With r²SCAN, we obtain for VCrO2 (R-3m) (on the lattice of VMoO2) a total magnetic moment per atom of 1.25 μB/atom.
Calculations on monoclinic Cr5 N6 Sc1 (C2/m) (at 4 GPa) with r²SCAN yield a total magnetic moment per atom of 1.22 μB/atom.
Calculations on tetragonal Mn2 Pd5 Sb1 (I4/mmm) with r²SCAN yield a total magnetic moment per atom of 0.00 μB/atom.
With LDA, we obtain for orthorhombic Co3 Fe3 Pt2 (Pmm2) a total magnetic moment per atom of 1.67 μB/atom.
With SOGGA11, we obtain for rhombohedral Ir2 Mn1 Zn1 (R3̄m) a total magnetic moment per atom of 0.00 μB/atom.
With WC, we obtain for CaGd3Se4 (Cmmm) (remark: not the ground state) a total magnetic moment per atom of 2.56 μB/atom.
With optB86b-vdW+SOC, we obtain for MnCoTiSi2 (I-4m2) a total magnetic moment per atom of 0.50 μB/atom.
Calculations on tetragonal As1 Se1 U1 (I4/mmm) with PBEsol+SOC yield a total magnetic moment per atom of 0.54 μB/atom. Experiment gives As1 Se1 U1 (P4/nmm) a saturation moment per atom of 0.43 μB (4.2 K, spontaneous moment from easy-axis magnetisation).
With r²SCAN, we obtain for monoclinic Ga1 O4 Ru1 (P2₁/c) a total magnetic moment per atom of 0.45 μB/atom.
Calculations on Mn5Ga2C3 (R-3m) with GGA-PBEsol yield a total magnetic moment per atom of 0.84 μB/atom.
Calculations on orthorhombic Co1 In1 Ni1 Sb1 (Pmma) (+3% biaxial strain in the (100) plane, other dimensions held) with GGA-PBEsol yield a total magnetic moment per atom of 0.19 μB/atom.
With HSE06, we obtain for Eu4La4Sb3As (Amm2) a total magnetic moment per atom of 2.55 μB/atom.
Calculations on orthorhombic Co1 Ir3 Ru2 (Amm2) (-2% uniaxial strain along [100]) with LDA yield a total magnetic moment per atom of 0.08 μB/atom.
With HSEsol, we obtain for monoclinic Mn1 S3 Sn1 (P2₁/m) (spins ferromagnetic) a total magnetic moment per atom of 0.95 μB/atom.
With GGA-PBEsol, we obtain for UAu2Si2 (I4/mmm) a total magnetic moment per atom of 0.00 μB/atom.
Calculations on trigonal S1 Se7 Ti2 V2 (P3m1) with rev-vdW-DF2 yield a total magnetic moment per atom of 0.14 μB/atom.